Simulation summary

Q: What does r2SCAN give for ordered Mg0.75Cd0.25O [#65]?
A: The heat of formation is -2.51 eV/atom.

Q: What does LDA give for ScNbCo4 [F-43m] (+2% biaxial strain in the (110) plane)?
A: The DOS within ~0.2 eV of EF is 1.339 states/eV per atom.

Task: estimate the PBEsol result for NbLaBa2O6 [#87].
Answer: ε∞ (isotropic average) 4.944, zero-frequency electronic refractive index (directional average) 2.224 and birefringence (ne − no) 0.041

Task: estimate the HSE06 result for Al2YLa [#38] (in the LaYGa2 lattice).
Answer: calculated electronic band gap 0.00 eV

Q: What does HSE06 give for InAuAg3La [#160] (remark: doubtful: the cell and its end members may not have kept one structure)?
A: The mixing energy relative to LaAg4In and LaAu4In in the F-43m structure is -20.73 meV/atom.

Q: What does PBEsol give for ordered Cd0.25Hg0.5Mg0.25S [#8]?
A: The electron effective mass m* is 0.09 m_0.

Task: estimate the HSE06 result for Y2InSi [Amm2].
Answer: DOS within ~0.2 eV of EF 0.554 states/eV per atom

Task: estimate the MS0 result for Pb2CdSn3S6 [C2/m].
Answer: calculated lowest direct band-gap energy E_dir 0.733 eV

Task: estimate the PBEsol result for MgBa2Te2Cl2 [#139].
Answer: bulk modulus B0 30 GPa

Q: What does PET-OMat-S (machine-learned potential) give for SnCaS2 [#129] (initial space group: Pmn21)?
A: The heat of formation is -1.28 eV/atom.

Q: What does PBEsol give for ScC2 [#191]?
A: The DOS within ~0.2 eV of EF is 0.338 states/eV per atom and the average Fermi velocity is 6.504 10⁵ m/s.

Task: estimate the MACE-MPA-0 (machine-learned potential) result for ordered Sn0.375Si0.125Ge0.5 [#38] (+1% isotropic strain within the (100) plane).
Answer: strain energy per atom 1.437 meV/atom and mean in-plane stress σ∥ (positive = tensile) 0.840 GPa

Task: estimate the PBEsol result for ZrHf2Ca3N6 [#12].
Answer: hole effective mass (harmonic mean over directions) 0.382 m_0, shear modulus (VRH average) 136.8 GPa, VRH Young's modulus 326.8 GPa, largest normal-mode wavenumber at the simulation cell's Brillouin-zone center 613.5 1/cm, mixing energy relative to CaHfN2 and CaZrN2 in the R-3m structure 0.625 meV/atom and Poisson's ratio (Hill) 0.194

Task: estimate the HSE06 result for ordered Mg0.5Cd1.5Pd [#191] (remark: without LO-TO splitting).
Answer: highest Γ-point phonon frequency 235 1/cm

In experiments on MgZnO2 (alloy, P63mc), the band gap is 4.5 eV (film).
Q: What does HSE06 give for MgZnO2 [Pmmn] (+1% biaxial strain in the (100) plane)?
A: The calculated lowest direct band-gap energy E_dir is 4.577 eV.

Q: What does r2SCAN give for InTlBr2Cl [#1]?
A: The heat of formation is -1.11 eV/atom.